[PBE+U] monoclinic Ag7Rh3Eu2 in P2/m, no. 10: net magnetization = 1.16 Bohr magnetons per atom
[DFT-r2SCAN] monoclinic NiLiO2 in C2/m, no. 12, +4.5% (100) biaxial strain: net magnetization = 0.25 Bohr magnetons per atom
[DFT-PBEsol] orthorhombic NiPtCoMn in Imma, no. 74, -3% biaxial strain parallel to (001), zero out-of-plane strain: net magnetization = 1.16 Bohr magnetons per atom
[DFT-PBEsol] cubic MnNaF3 in Pm-3m, no. 221: net magnetization = 0.00 Bohr magnetons per atom
[DFT-PBE] orthorhombic VNbTi2O8 in Cmm2, no. 35, +3.6% [010] uniaxial strain, lateral dimensions fixed: net magnetization = 0.17 Bohr magnetons per atom
[DFT-r2SCAN] Heusler Co2FeGe in Fm-3m, no. 225: net magnetization = 1.50 Bohr magnetons per atom; vs expt.: saturation moment per atom = 1.385 μB (full-Heusler)
[PBE+U] CsMnO2 in Cmce: net magnetization = 1.00 Bohr magnetons per atom
[WC] Pb2SbVO6 in Amm2: net magnetization = 0.14 Bohr magnetons per atom
[DFT (LDA)] tetragonal PdIrSr2O6 in I4/m, no. 87: net magnetization = 0.20 Bohr magnetons per atom
[LAK] rock-salt CrN (remark: not the ground state): net magnetization = 1.44 Bohr magnetons per atom
[optB88-vdW] nichromite (Cr2NiO4): net magnetization = 0.57 Bohr magnetons per atom; vs expt.: saturation moment per atom = 0.0471 μB (spinel, 4 K)
[DFT (LDA)] Fe2CoNi in P4/mmm, +1% biaxial strain in the (001) plane, other dimensions held (remark: doubtful): net magnetization = 1.21 Bohr magnetons per atom
[DFT (LDA)] tetragonal MnCo2Fe3 in P4/mmm, no. 123: net magnetization = 1.98 Bohr magnetons per atom
[DFT-PBE] orthorhombic Ga6Mn6Zr in Immm, no. 71: net magnetization = 0.69 Bohr magnetons per atom
[DFT-PBEsol] trigonal Cr3CN2 in P-3m1, no. 164: net magnetization = 0.79 Bohr magnetons per atom
[PW91] Heusler VMn2Al in Fm-3m (remark: doubtful): net magnetization = 0.50 Bohr magnetons per atom; vs expt.: saturation moment per atom = 0.455 μB (L2_1)